DFT results

With PBEsol, we obtain for trigonal zinc sulphide (P3m1, trigonal) a volume of 19.1 Å³/atom. In the lab, ZnS (P63mc) shows a volume of 19.81 Å³/atom (diffraction).
Calculations on GeSiO4 (P-421m) (+2.4% biaxial strain in the (100) plane) with AM05 yield a computed smallest direct gap of 2.247 eV.
Calculations on palmierite-type Sr3P2O8 (+2% uniaxial strain along [11-20]) with MACE-MPA-0+D3(BJ) (machine-learned potential) yield an energy relative to the unstrained cell of 1.690 meV/atom and a uniaxial stress, positive in tension of 2.057 GPa.
Calculations on cubic perovskite CaHfO3 (Pm-3m) with PBEsol yield a computed smallest direct gap of 3.851 eV.
Calculations on wurtzite indium nitride (+3% biaxial strain in the (10-10) plane) with PBEsol yield a computed band gap of 0.00 eV. In experiments on unstrained InN (wurtzite, P63mc), the band gap is 0.7 eV (298 K, approximate).
Calculations on tetragonal NiAg2Cu4 (I4mm, tetragonal) (at 16 GPa) with PBEsol yield a change in volume of -8.085 %.
Calculations on rhombohedral Ti2Nb2MoC5 (R-3m, rhombohedral) with MACE-MPA-0 (machine-learned potential) yield a bulk modulus of 302 GPa.
With PBE, we obtain for Mg2SnGeO6 (R3) a hole mass (harmonic mean over directions) of 1.992 m_e.